First-principles data

| formula | space group | system | functional | remark | result | experimental value |
|---|---|---|---|---|---|---|
| Ca₂N | R-3m, no. 166 | (11-20)-oriented surface, 8.9 Å slab | DFT-LDA | - | work function 2.5 eV | Ca2N (R-3m): work function 2.6 eV (photoemission) |
| MoS₂Se₂Sn | P3m1, no. 156 | neutral sulfur antisite on the molybdenum site (site 1 of 2), supercell of 36 atoms | r2SCAN+rVV10 | - | density of states within about 0.4 eV of the Fermi level 0.258 states/eV per atom | - |
| tetragonal LaC2 | I4/mmm | (001) surface, 16.3 Å film | r2SCAN+D3(BJ) | - | density of states within about 0.2 eV of the Fermi level 0.356 states/eV per atom | - |
| CaSb₂ | P2₁/m, no. 11 | (010)-oriented surface, 6.4 Å slab | PET-OMat-S (machine-learned potential) | - | surface energy 0.6 J/m2 | - |
| C₄Si₃Sn | P-43m, no. 215 | - | GGA-PBEsol | - | volume 12 Å³/atom | - |
| arsenolamprite (As) | - | 2D slab, N = 3 layers | r2SCAN+D3(BJ) | - | mean distance to the nearest neighbour 2.470 Å; height between the outermost atoms 13.46 Å; mean spacing of the layers 5.539 Å | - |
| N₂TiZr | R-3m, no. 166 | substitutional hafnium on the titanium site, doped with 25% hafnium | RPBE | - | density of states within about 0.4 eV of the Fermi level 0.371 states/eV per atom | - |
| MoReS₂Te₂ | Imm2, no. 44 | (110)-oriented surface, 10.1 Å slab | PET-OMat-S (machine-learned potential) | - | surface energy 0.5 J/m2 | - |
| AsIn₄P₂Sb | Amm2, no. 38 | neutral indium antisite on the antimony site, 32-atom cell, chemical potentials of the pure elements | r²SCAN | - | formation energy 1.5 eV | - |
| CdTe₂Zn | - | thin film exposing the (110) face, thickness ≈ 9 Å | GGA-PBEsol | - | lattice constant a 7.670 Å; lattice constant b 7.670 Å; mean distance to the nearest neighbour 2.642 Å; height between the outermost atoms 7.320 Å | - |
| wurtzite InN | - | (11-20)-oriented surface, 3.6 Å slab | GGA-PBE | - | electron affinity 4.4 eV | InN (P63mc): electron affinity 5.8 eV |
| NiO | R-3m, no. 166 | with -3% equibiaxial strain applied parallel to (0001) | GGA-PBE | doubtful | computed widest gap near the Fermi level 0.878 eV; computed gap between filled and empty levels 0.878 eV | unstrained NiO (R-3m): band gap 4.0 eV (powder, O K-edge x-ray emission and absorption) |